PBE gives ZrSiO4 (Pmc21) a formation energy from the elements of -3.0 eV per atom. Experiment gives ZrSiO4 (zircon, I41/amd) a formation enthalpy of -3.4959 eV/atom (298 K).
PBE0@PBE gives a 2D sheet of plumbous iodide (-1% in-plane biaxial strain) a valence band maximum below the vacuum level of 7.1 eV.
PET-OMat-S (machine-learned potential) gives TaNbC (P3m1, No. 156) (P3m1 atomic arrangement with 33% mixed pairs) a formation energy from the elements of -0.6 eV per atom.
PBEsol gives GeBi₂Te₄ (I-4m2, No. 119) a V/N of 32 Å³/atom. In experiments on GeBi2Te4 (R-3m), the volume is 29.61 Å³/atom (diffraction).
PBEsol predicts that HfWO₅ (Cm, No. 8) ((100) in-plane biaxial strain of +1%, no out-of-plane cell relaxation) (remark: doubtful) has a hole effective mass (harmonic mean over directions) of 2.347 mₑ and a strain energy of 2.960 meV per atom.
PBE predicts that AuSbO₂ (P3m1, No. 156) has a V/N of 18 Å³/atom.
PBE gives L12 MnPt3 (Pm-3m) (at 6 GPa) a softest optical mode frequency at q = 0 (negative if unstable) of 123.2 cm⁻¹.
r²SCAN predicts that Cd₂Zn₄S₃Te₃ (Cm, No. 8) (biaxially strained by +3% in the (001) plane) has an a of 14.26 Å, a unit-cell parameter b of 4.306 Å, a c-axis lattice parameter of 11.45 Å, a volumetric mass density of 5.057 g/cm^3, a mean nearest-neighbor separation of 2.478 Å and a minimum first-shell coordination distance d_min of Te of 2.614 Å.
PBE predicts that a 2D sheet of Pb₂SSe (uniaxial strain εyy = -2%, y in-plane and ⊥ shortest lattice vector) has a strain energy of 1.483 meV per atom and a uniaxial stress (tension positive) of -0.518 N/m.
PBEsol predicts that AuNiS₂ (R-3m, No. 166) has a volumetric mass density of 7.934 g/cm^3, a mean nearest-neighbor separation of 2.266 Å, an a of 3.334 Å, a c-axis lattice parameter of 20.85 Å and a ⟨d⟩ from the Ni site to its 6 NNs of 2.254 Å.
PBE+D3(BJ) gives In₆TeSe₂S₃ (Cm, No. 8) a hole effective mass (harmonic mean over directions) of 0.155 mₑ.
LDA predicts that HgZnSe₂ (R3m, No. 160) has a softest optical mode frequency at q = 0 (negative if unstable) of 30.65 cm⁻¹.
HSE06@PBE gives NaZnHBr₂ (Pmmm, No. 47) a calculated smallest direct gap of 3.511 eV.
MS2 predicts that PbGe (F-43m) (on the lattice of PbSn) has an electronic DOS in a window of about ±0.2 eV centered on the Fermi energy of 0.260 states/eV per atom, an average electron speed at the Fermi level of 7.519 10⁵ m/s, a VRH shear modulus G of 15.34 GPa, an isotropic Young's modulus in the Voigt–Reuss–Hill (VRH) scheme of 35.31 GPa, a C11 of 33.05 GPa and a C12 of 8.76 GPa.
LDA gives Fe3SSe2 (P4/nmm) an electronic DOS in a window of about ±0.4 eV centered on the Fermi energy of 0.719 states/eV per atom.
HSE06@PBE gives SiGe (P21) a calculated smallest direct gap of 1.166 eV.